First-principles data

| crystal | space group | system | functional | remark | result | expt. |
|---|---|---|---|---|---|---|
| Ge3Si5C5Sn3 | No. 156 | uniaxial strain ∥ [1-100]: -1% | rev-vdW-DF2 | - | volume 16 Å³ per atom | - |
| ordered CuIn0.5Al0.5Se2 | No. 164 | - | PBE | - | calculated band gap 0.5 eV | - |
| Mg2ZnO3 | No. 139 | - | optB88-vdW | - | volume 10 Å³ per atom | - |
| Zr5C2N3 | R-3m | - | PET-OMat-S (machine-learned potential) | - | volume 13 Å³ per atom | - |
| ordered EuSe0.5Te0.5 | No. 166 | - | PBE | doubtful | density of states within about 0.2 eV of the Fermi level 0.632 states/eV per atom; spin polarisation near the Fermi level 85.97 % | - |
| wurtzite InP | No. 186 | - | PBE | - | mean electron mass 0.04 electron masses | InP (P63mc): electron mass 0.078 m_e (nanostructure, along c, magneto-photoluminescence up to 29 T) |
| ScTaNb2Mn2 | No. 44 | - | SevenNet-0 (machine-learned potential) | - | lowest optical phonon at the zone centre (negative if imaginary) -40.97 cm⁻¹ | - |
| NaYF4 | R-3m | - | PBEsol | - | density 3.763 g/cm³; mean distance to the nearest neighbour 2.249 Å; lattice constant a 3.895 Å; lattice constant c 18.93 Å; mean distance from the Y site to its 8 nearest neighbours 2.265 Å | NaYF4 (β, fluorite structure, Fm-3m): density 3.87 g/cm³ (298 K) |
| CuZnO2 | No. 166 | pressure: 12 GPa | PET-OMat-S (machine-learned potential) | - | volume 9 Å³ per atom | - |
| umangite (Cu3Se2) | - | - | LAK | doubtful: it includes the strain energy of another functional's geometry | energy of formation -0.2 eV per atom | formation enthalpy -98.9 kJ/mol (powder, 298.15 K, calorimetry) |
| ZnSn3O4 | P4mm | at 6 GPa | PBE+D3(BJ) | - | lattice constant a 5.262 Å; lattice constant c 4.268 Å; density 6.824 g/cm³; mean distance to the nearest neighbour 2.084 Å; shortest distance from Zn to its first shell of neighbours 2.028 Å; longest distance from Zn to its first shell of neighbours 2.028 Å | - |
| GdGa2AlO6 | Cm | on the lattice of InGa2AlO6 | PBEsol | - | net moment 0.7 μB per atom | - |
| CrNbCSi | No. 160 | +2% isotropic strain within the (0001) plane | WC | - | density of states within about 0.2 eV of the Fermi level 0.945 states/eV per atom; mean Fermi velocity 2.476 10⁵ m/s; spin polarisation near the Fermi level -4.84 %; largest spin moment on one atom 0.325 μB | - |
| TiWCN | No. 160 | pressure: 12 GPa | r2SCAN | - | lattice constant a 3.010 Å; lattice constant c 14.90 Å; density 10.98 g/cm³; mean distance to the nearest neighbour 2.104 Å; shortest distance from C to its first shell of neighbours 2.068 Å; longest distance from C to its first shell of neighbours 2.107 Å | - |
| Ti4CN3 | P4/mmm | - | PBE | - | density of states within about 0.2 eV of the Fermi level 0.400 states/eV per atom | - |
| SnGeSi6 | Cm | Cm order with 50% unlike pairs | MS2 | doubtful: it includes the strain energy of another functional's geometry | energy of formation 0.1 eV per atom | - |
| InB3Al2N6 | No. 156 | - | SCAN | - | hole mass (harmonic mean over directions) 1.116 m_e | - |
| SiC | No. 156 | uniaxial strain ∥ [0001]: +2% | EDIP (force field) | - | energy relative to the unstrained cell 5.204 meV/atom; uniaxial stress, positive in tension 8.063 GPa | - |
| SiSn | P3m1 | - | PET-OMAD-S (machine-learned potential) | - | volume 27 Å³ per atom | - |
| CdSnPBi | No. 160 | - | r2SCAN | doubtful: so small a gap may close between the k-points | calculated band gap 0.1 eV | - |
| MgOsP2 | No. 160 | - | PBE | - | density of states within about 0.2 eV of the Fermi level 0.914 states/eV per atom; mean Fermi velocity 3.165 10⁵ m/s | - |
| Sb2AlAs3 | No. 156 | - | RPBE | doubtful: it relaxed to a cell whose proportions differ from the given one's by over 8% | calculated band gap 0.6 eV | - |
| Fe2ZrO4 | No. 227 | - | PBE | - | density of states within about 0.4 eV of the Fermi level 0.557 states/eV per atom; spin polarisation near the Fermi level -99.99 %; largest spin moment on one atom 3.516 μB | - |
| ordered Sn0.5Si0.5Pb4 | No. 8 | - | PBEsol | - | density 7.874 g/cm³; mean distance to the nearest neighbour 2.853 Å; lattice constant a 15.73 Å; lattice constant b 4.733 Å; lattice constant c 11.67 Å; β of the conventional cell 118.9 ° | - |